Calculated properties

With GGA-PBEsol, we obtain for NaAg3I4 [P-43m] (+0.75% biaxial strain in the (001) plane) an average volume per atom of 36.0 Å³ per atom.

Calculations on Mo4S5Se3 [Pm] (Pm ordered phase, 50% dissimilar pairs) with PBE+D3(BJ) yield an average volume per atom of 18.2 Å³ per atom.

With GGA-PBEsol, we obtain for C5SnN8 [I-4] an average volume per atom of 8.7 Å³ per atom.

Calculations on NiNaKF4 [Fmm2] (biaxially strained by -2% in the (110) plane) with PET-OMat-S+D3(BJ) (machine-learned potential) yield an average volume per atom of 13.8 Å³ per atom.

Calculations on Pt3SSe5 [P3m1] with rev-vdW-DF2 yield an average volume per atom of 20.2 Å³ per atom.

With PET-OMAD-S (machine-learned potential), we obtain for TiSiC2 [P6_3mc] (biaxially strained by +1% in the (0001) plane) an average volume per atom of 11.8 Å³ per atom.

Calculations on Ga2Th [I4_1/amd] with MACE-MPA-0 (machine-learned potential) yield an average volume per atom of 22.4 Å³ per atom. Measurements on it find a volume of 21.95 Å³/atom (diffraction).

Calculations on hafnium(IV) silicate [Cmmm] (biaxially strained by +1.2% in the (100) plane) with PET-MAD-S 1.6 (machine-learned potential) yield an average volume per atom of 10.3 Å³ per atom. When unstrained HfSiO4 (I41/amd) is measured, the volume is 10.73 Å³/atom (diffraction).

With GGA-PBEsol, we obtain for SnHfSiO6 [P2] an average volume per atom of 20.0 Å³ per atom.

With r²SCAN, we obtain for SnMo2TiS8 [C2/m] an average volume per atom of 20.6 Å³ per atom.

Calculations on wurtzite gallium mononitride [P6_3mc] (-1.5% [0001] uniaxial strain) with GGA-PBEsol yield an average volume per atom of 11.3 Å³ per atom. In the lab, unstrained GaN (P63mc) shows a volume of 11.52 Å³/atom (diffraction).

With PBE+D3, we obtain for BaCu2S2 [I4/mmm] (+2% uniaxial strain along [100]) an average volume per atom of 19.3 Å³ per atom. As measured, unstrained BaCu2S2 (Pnma) has a volume of 19.67 Å³/atom (diffraction).

With GGA-PBEsol, we obtain for rutile SnO2 [P42/mnm] an average volume per atom of 12.2 Å³ per atom. Experimentally, SnO2 (P42/mnm) has a volume of 11.92 Å³/atom (diffraction).

Calculations on Sn2CuAu [R3] (biaxially strained by -1% in the (0001) plane) with GGA-PBE yield an average volume per atom of 21.4 Å³ per atom.

Calculations on Al10MoW [P312] (-0.5% [1-100] uniaxial strain) with EAM (force field) yield an average volume per atom of 17.0 Å³ per atom.

Calculations on PbGeSeTe [R3m] with GGA-PBEsol yield an average volume per atom of 27.3 Å³ per atom.

With PET-OMAD-S (machine-learned potential), we obtain for ReMo [Cmmm] an average volume per atom of 15.0 Å³ per atom.

Calculations on cubic indium mononitride (at a pressure of 4.5 GPa) with GFN1-xTB (tight binding) yield an average volume per atom of 16.5 Å³ per atom. Experimentally, InN (P63mc) at ambient pressure has a volume of 15.39 Å³/atom (diffraction).

With PBE+SOC, we obtain for titanium monosilicide [F-43m] (at a pressure of 12 GPa) an average volume per atom of 20.9 Å³ per atom.

Calculations on SnZrSrBaO6 [F-43m] with PET-OMAD-S (machine-learned potential) yield an average volume per atom of 14.0 Å³ per atom.

Calculations on Ti3SrBa2O9 [P-3m1] (-2% [11-20] uniaxial strain) with MACE-MPA-0 (machine-learned potential) yield an average volume per atom of 12.7 Å³ per atom.

Calculations on PbBaF4 [P4/nmm] with PET-MAD-S 1.6+D3(BJ) (machine-learned potential) yield an average volume per atom of 17.3 Å³ per atom.

Calculations on Nb2CIn MAX phase [P63/mmc] with r²SCAN yield an average volume per atom of 15.8 Å³ per atom.

Calculations on Ge2BiSb3Te8 [Cm] (-0.8% [100] uniaxial strain) with GGA-PBEsol yield an average volume per atom of 31.8 Å³ per atom.

Calculations on Pb2TaSnO6 [P4/mmm] with GGA-PBE yield an average volume per atom of 14.2 Å³ per atom.

Calculations on Zn2Mg3O5 [R-3m] with DFT-LDA yield an average volume per atom of 9.3 Å³ per atom.

Calculations on Rb2BrI [P4/mmm] with PET-OMAD-S (machine-learned potential) yield an average volume per atom of 44.7 Å³ per atom.

With rev-vdW-DF2, we obtain for Mo2Se3Te [P3m1] an average volume per atom of 21.6 Å³ per atom.

Calculations on In4AsSb3 [P-4m2] with r²SCAN yield an average volume per atom of 33.5 Å³ per atom.

With GGA-PBE, we obtain for Ti2NiCoO6 [R3] an average volume per atom of 10.3 Å³ per atom.

With r2SCAN+D3(BJ), we obtain for ZrHf2WS5Se3 [Pm] an average volume per atom of 22.1 Å³ per atom.

Calculations on Co8WNb2Ta [R3m] (antiferromagnetic order between adjacent (11-20) planes) with GGA-PBE yield an average volume per atom of 12.5 Å³ per atom.